Sn3SbAs (R-3m, #166), no spin | r²SCAN+rVV10 | volume: 27.0 Å³/atom
FrRbPa2Te6 (Fm-3m, #225) | r²SCAN+rVV10 | volume: 41.3 Å³/atom
MoGe3P5 (P-1, #2) | r²SCAN+rVV10 | volume: 18.4 Å³/atom
Ni2Mo3Cl14 (C2/m) | r²SCAN+U+rVV10 | volume: 23.2 Å³/atom
Al2TiTe5 (Cmcm, #63) | r²SCAN+rVV10 | volume: 33.0 Å³/atom
Ca3La2N4 (C2/m) | r2SCAN | volume: 19.1 Å³/atom
SrAg2F4 (R-3m, #166) | r²SCAN+rVV10 | volume: 16.5 Å³/atom
Zr2WO7 (P2_1/c, #14) | r²SCAN+rVV10 | volume: 12.0 Å³/atom
LaCuZrN2 (Pm) | r2SCAN | volume: 14.1 Å³/atom
CaB2TeO6 (P21/c) | r2SCAN | volume: 12.4 Å³/atom
HfGeO4 (I4_1/a, #88) | r2SCAN | volume: 10.3 Å³/atom [measured: volume = 10.34 Å³/atom (diffraction)]
YNiBO4 (Pnma) | r²SCAN+U | volume: 10.6 Å³/atom
In2SbTe2 (Cm, #8) | r²SCAN+rVV10 | volume: 36.6 Å³/atom
Zn2GaSbN4 (Pm) | r²SCAN+rVV10 | volume: 11.7 Å³/atom
corundum-type In2O3 (R-3c), no spin | r²SCAN+U | volume: 12.8 Å³/atom [measured: In2O3 (R-3c): volume = 12.61 Å³/atom (diffraction)]
FePdSbO5 (P2/m, #10) | r²SCAN+U+rVV10 | volume: 11.4 Å³/atom
InIrO (P-3, #147) | r2SCAN | volume: 14.3 Å³/atom
Bi2ZrO5 (P2, #3) | r²SCAN+rVV10 | volume: 15.2 Å³/atom
Li2CdGe (Fm-3m, #225) | r²SCAN+D4 | volume: 16.0 Å³/atom
Bi2UO6 (C2/m, #12) | r2SCAN | volume: 14.7 Å³/atom
schafarzikite-type CoAs2O4 | r²SCAN+U | volume: 14.2 Å³/atom
Ba2MgIrO6 (R-3m, #166) | HSE06 | volume: 13.7 Å³/atom
PdVSe4 (P63/mmc) | r2SCAN | volume: 21.4 Å³/atom
YCu3CrTc3O12 (R-3, #148) | r²SCAN+U | volume: 10.4 Å³/atom
Hf3Sn (Pm-3m, #221) | r2SCAN | volume: 21.5 Å³/atom
TaVGe2 (Pbam, #55) | r2SCAN | volume: 15.2 Å³/atom
Cs(O2)2Cl (Cm, #8) | r2SCAN | volume: 22.9 Å³/atom [measured: Cs(O2)2Cl (F-43m): volume = 21.01 Å³/atom (diffraction)]
In2Ge2S3 (R-3m) | r²SCAN+rVV10 | volume: 23.9 Å³/atom
LaAu3O6 (P2_1/c, #14) | r2SCAN | volume: 14.3 Å³/atom
Mn3Co2Ge5 (P2_12_12_1, #19) | r2SCAN | volume: 13.3 Å³/atom
VN (I4/mmm, #139) | r2SCAN | volume: 8.9 Å³/atom [measured: VN (Fm-3m): volume = 8.82 Å³/atom (293 K, diffraction)]
YBiCoO6 (P-1, #2) | r²SCAN+U+rVV10 | volume: 12.4 Å³/atom